First-principles data

With PBEsol, we obtain for MoPt3 (space group Pmmn) a cell volume per atom of 15.0 Å3/atom.

With BEEF-vdW, we obtain for orthorhombic BiLiRb2 (space group Cmcm) a cell volume per atom of 43.9 Å3/atom.

With HSE06, we obtain for tetragonal CuSrBaO2Se (space group I4/mmm) (+1.5% biaxial strain parallel to (001), zero out-of-plane strain) a density of states within about 0.4 eV of the Fermi energy of 0.264 states/eV per atom, a strain energy E_s of 5.741 meV atom⁻¹ and an average in-plane stress (tensile positive) of 3.047 GPa.

With r2SCAN, we obtain for β-PbO2 (space group P42/mnm) (remark: without LO-TO splitting) a highest optical phonon frequency at Γ of 640 cm^-1. Measurements on PbO2 (P42/mnm) find a highest zone-centre phonon of 653 cm⁻¹ (Raman).

Calculations on monoclinic Al4SrS7 (space group C2/c) with PBEsol (remark: doubtful) yield a hole effective mass (harmonic mean over directions) of 0.938 m_0.

Calculations on trigonal Al3PAs2 (space group P3m1) with HSE06 yield a calculated band-gap energy of 2.07 eV.

With HSE06, we obtain for tetragonal Zn2NiSi (space group I4/mmm) a calculated band-gap energy of 0.00 eV.

Calculations on hexagonal LuAlO3 (space group P-6m2) with r2SCAN yield a lowest zone-center optical phonon frequency (negative if imaginary) of 142.1 cm^-1, an orientationally averaged electronic relative permittivity ε_r,∞ of 3.134, a static refractive index n(0) averaged over directions of 1.770 and a double refraction (n_e − n_o) of 0.194. In experiments on LuAlO3 (Pnma), the refractive index is 1.94 (single crystal, at 365 nm, Ce-activated).

With PBEsol, we obtain for orthorhombic In4P3Sb (space group Amm2) (+1.5% biaxial strain parallel to (100), zero out-of-plane strain) a lowest zone-center optical phonon frequency (negative if imaginary) of 36.62 cm^-1.

With PBEsol, we obtain for trigonal Cd5HgS2Te4 (space group P3m1) a cell volume per atom of 30.9 Å3/atom.

Calculations on cubic PtZrGe (space group F-43m) with PET-OMat-S (machine-learned potential) yield a longitudinal sound velocity v_l (polycrystalline) of 4.671 km s⁻¹, an aggregate shear-wave velocity V_S of 2.392 km s⁻¹ and an elastic Debye temperature θ_D of 294.4 K.

With LDA, we obtain for monoclinic NaRb5C2O6F2 (space group Pm) a calculated E_g (direct) of 2.984 eV.

With LDA, we obtain for B2 PtSc (space group Pm-3m) a single-crystal elastic constant C44 of 60.85 GPa, a ν_VRH of 0.373, a longitudinal sound velocity v_l (polycrystalline) of 4.326 km s⁻¹, an aggregate shear-wave velocity V_S of 1.945 km s⁻¹ and an elastic Debye temperature θ_D of 255.0 K. When it is measured, the Debye temperature is 227 K (CsCl type, calorimetric, extrapolated to 0 K).

With TASK, we obtain for fluorite cadmium fluoride a calculated band-gap energy of 5.41 eV. When it is measured, the band gap is 7.8 eV (an indirect gap, at an unstated temperature).

With r2SCAN, we obtain for orthorhombic Ni2PdPt (space group Cmmm) a net spin moment of 0.61 μB per atom.

With PBEsol, we obtain for rhombohedral BiRb2CsF6 (space group R3) (+1% biaxial strain parallel to (0001), zero out-of-plane strain) a low-frequency dielectric constant of 7.2.

With PBEsol, we obtain for zinc-blende AlAs (space group F-43m) (-1.5% uniaxial strain along [110]) a low-frequency dielectric constant of 11.5. In the lab, unstrained AlAs (zincblende, F-43m) shows a static permittivity of 10.06.

With PBEsol, we obtain for hexagonal Sr3Mg3As4P2 (space group P-62m) (remark: doubtful) a density of states within about 0.4 eV of the Fermi energy of 0.242 states/eV per atom.

With r2SCAN+rVV10, we obtain for tetragonal Cr4Ti4C3N (space group I4mm) a cell volume per atom of 10.6 Å3/atom.

With PBEsol, we obtain for rhombohedral BiInNa2Cl6 (space group R3) a lowest zone-center optical phonon frequency (negative if imaginary) of 47.12 cm^-1, an orientationally averaged electronic relative permittivity ε_r,∞ of 3.772, a static refractive index n(0) averaged over directions of 1.942 and a double refraction (n_e − n_o) of 0.014.

Calculations on trigonal Ag3RbTe2 (space group P-3m1) with PBEsol+D3(BJ)+SOC yield a calculated E_g (direct) of 1.697 eV.

With AM05, we obtain for rhombohedral Al5AsSb4 (space group R3m) a calculated E_g (direct) of 0.480 eV.

With PBEsol, we obtain for cubic Ta2VNb (space group Fm-3m) a lowest zone-center optical phonon frequency (negative if imaginary) of 124.5 cm^-1, an electron-phonon coupling strength λ of 1.114 and a conduction-electron mean free path at 300 K of 2.455 nm.

Calculations on In5AlN3P3 (space group P3m1) (+5.4% shear strain between [0001] and [1-100]) with HSE12s yield a calculated band-gap energy of 0.00 eV.

Calculations on cubic Ba4PoTe3 (space group Pm-3m) (+0.8% biaxial strain parallel to (001)) with r2SCAN yield a lowest zone-center optical phonon frequency (negative if imaginary) of 38.23 cm^-1, an orientationally averaged electronic relative permittivity ε_r,∞ of 5.432 and a static refractive index n(0) averaged over directions of 2.331.

Calculations on rock-salt PbSe (space group Fm-3m) with PBEsol yield a calculated E_g (direct) of 0.171 eV. Measurements on it find a smallest direct gap of 0.29 eV (rocksalt, 300 K).

Calculations on Pt2CuAl4 (space group P4/mmm) with WC (remark: doubtful: it includes the strain energy of another functional's geometry) yield a heat of formation of -0.75 eV/atom.

With r2SCAN+SOC, we obtain for ZrNbGa (space group I4/mmm) a cell volume per atom of 18.9 Å3/atom.

With r2SCAN, we obtain for wolframite-type InVO4 (space group P2/c) (-3% biaxial strain in the (001) plane) a low-frequency dielectric constant of 37.2.

With HSE06, we obtain for hexagonal SnAgHf (space group P63mc) a calculated band-gap energy of 0.00 eV.

With LDA, we obtain for hexagonal AgCsSe (space group P63/mmc) a lowest zone-center optical phonon frequency (negative if imaginary) of 43.41 cm^-1.

Calculations on tetragonal Al5Cu4Ru (space group P4/m) with PBEsol yield a lowest zone-center optical phonon frequency (negative if imaginary) of 100.2 cm^-1, a phonon-limited in-plane resistivity ρ_ab at 300 K of 13.21 μΩ·cm, a 300 K lattice-scattering resistivity along c of 11.95 μΩ·cm, an electron-phonon coupling strength λ of 0.228 and a conduction-electron mean free path at 300 K of 17.48 nm.